With r2SCANh, we obtain for Ba2TiSnO6 [Pmm2] (-0.75% biaxial strain in the (001) plane) a computed direct band gap of 3.802 eV.
Calculations on PbSrHf2O6 [P4mm] (in the PbSrTi2O6 lattice) with DFT (PBE) yield a computed direct band gap of 3.752 eV.
With DFT (PBEsol), we obtain for Ca2MgHgN2I2 [Cmm2] a computed direct band gap of 0.813 eV.
Calculations on GeTiO4 [Pmn21] (in the GeSiO4 lattice) with GLLB-SC yield a computed direct band gap of 4.594 eV.
Calculations on K2PtBr6 (potassium hexabromoplatinate(IV)) [Fm-3m] (at p = 2 GPa) with WC yield a computed direct band gap of 0.649 eV.
With HSE06@PBE, we obtain for 1T-hafnium disulfide [P-3m1] ((0001)-plane biaxial strain: +2%) a computed direct band gap of 2.809 eV.
Calculations on Ba4Y2ScInSe10 [Cm] with HSE06 hybrid DFT yield a computed direct band gap of 2.375 eV.
With HSE06@PBE, we obtain for YAlB2N4 [P3m1] a computed direct band gap of 2.507 eV.
Calculations on CaZnSi2O6 clinopyroxene with PBEsol+D3(BJ) yield a computed direct band gap of 4.378 eV.
Calculations on WMoSe2Te2 [P-6m2] (+1% biaxial strain in (0001), no Poisson relaxation) with DFT (PBE) yield a computed direct band gap of 0.268 eV.
With HSE06 hybrid DFT, we obtain for CdSnO3 (cadmium metastannate) [R32] ((0001)-plane biaxial strain: +1.5%) a computed direct band gap of 2.114 eV. In experiments on unstrained CdSnO3 (Pnma), the optical gap is 3.0 eV (at an unstated temperature).
Calculations on a sheet of In2SeS (+1.2% biaxial strain in its plane) with DFT (PBEsol) yield a computed direct band gap of 1.630 eV.
Calculations on Zn4Se3S [P-43m] with PBEsol0 yield a computed direct band gap of 3.141 eV.
Calculations on K2BaSi4 [Ima2] with HSEsol yield a computed direct band gap of 1.844 eV.
Calculations on In4Te2SeS [P3m1] (-3% biaxial strain in the (0001) plane, other dimensions held) with HSE06@PBE yield a computed direct band gap of 0.856 eV.
Calculations on YNbO4 (yttrium niobate) [P2/c] ((001)-plane biaxial strain: +2.4%) with PBE0@PBE yield a computed direct band gap of 6.490 eV. In experiments on unstrained YNbO4 (C2/c), the band gap is 4.1 eV (powder, absorption edge and luminescence excitation).